Simulation summary

At the HSE06@PBE level, trigonal potassium germanium fluoride (uniaxial [0001] strain of -0.5%) shows a calculated lowest direct bandgap of 8.480 eV.
At the PBE level, a sheet of Ga6Te3SeS2 shows a calculated lowest direct bandgap of 1.387 eV.
According to HSE06@PBE, Hf2N2O in I4/mmm (at 4.5 GPa) has a calculated lowest direct bandgap of 3.518 eV.
According to HSE06, Zn2Al2S5 in No. 164 has a calculated lowest direct bandgap of 1.818 eV.
According to GLLB-SC, CSi9 in No. 82 has a calculated lowest direct bandgap of 1.691 eV.
At the HSE06@PBE level, sodium metaniobate in No. 160 (ε_biax = +1.2% in the (11-20) plane) shows a calculated lowest direct bandgap of 5.201 eV. Measurements on unstrained NaNbO3 (Pbcm) find a smallest direct gap of 4.45 eV (295 K, spectroscopic ellipsometry).
According to HSE06@PBE, SnGe5Se2Te4 in No. 8 (uniaxial [001] strain of +2%) has a calculated lowest direct bandgap of 0.929 eV.
At the HSE06 level, hafnium(IV) oxide in No. 137 (at 2 gigapascals) shows a calculated lowest direct bandgap of 6.268 eV. In experiments on HfO2 (phase not stated) at ambient pressure, the smallest direct gap is 5.9 eV.
According to HSE06, lanthanum orthotantalate in No. 115 (at the lattice parameters of YTaO4) has a calculated lowest direct bandgap of 3.179 eV.
According to LDA, Cu4In3AlO8 in P2/m has a calculated lowest direct bandgap of 0.640 eV.
At the HSE06 level, LaLu3O6 in P3m1 shows a calculated lowest direct bandgap of 5.745 eV.
At the PBE level, ordered Cs0.5Rb0.5Au in No. 123 shows a calculated lowest direct bandgap of 1.757 eV.
According to PBE, barium lead oxide in No. 74 has a calculated lowest direct bandgap of 0.247 eV.
At the PBE+D3(BJ) level, Cd2SSe in R3m shows a calculated lowest direct bandgap of 0.689 eV.
According to WC, ZnTe in F-43m (+1.2% biaxial strain in the (001) plane) has a calculated lowest direct bandgap of 0.838 eV. In the lab, unstrained ZnTe (zincblende, F-43m) shows a band gap of 2.28 eV (300 K).
According to GW (G₀W₀@PBE), ordered In0.5Ga0.5S0.25Se0.75 in No. 156 has a calculated lowest direct bandgap of 1.015 eV.
At the GW (G₀W₀@PBE) level, Hf3GeO8 in No. 115 (at the lattice parameters of Hf3ZrO8) shows a calculated lowest direct bandgap of 1.961 eV.
According to mBJ, Mg4ZnCdO6 in No. 6 has a calculated lowest direct bandgap of 4.314 eV.
According to PBE0@PBE, LaBiAl2O6 in No. 155 has a calculated lowest direct bandgap of 4.614 eV.
At the PBE level, a sheet of Sn3V2O8 shows a calculated lowest direct bandgap of 2.153 eV.
According to HSE06@PBE, marcasite-type ruthenium diphosphide in No. 58 has a calculated lowest direct bandgap of 1.701 eV.
At the PBE0@PBE level, CaMgF4 in No. 123 shows a calculated lowest direct bandgap of 9.192 eV.
According to r2SCAN+rVV10, a sheet of ordered GeS0.75Se0.25 has a calculated lowest direct bandgap of 1.432 eV.
According to HSE06@PBE, GeSi2N4 in No. 11 has a calculated lowest direct bandgap of 5.133 eV.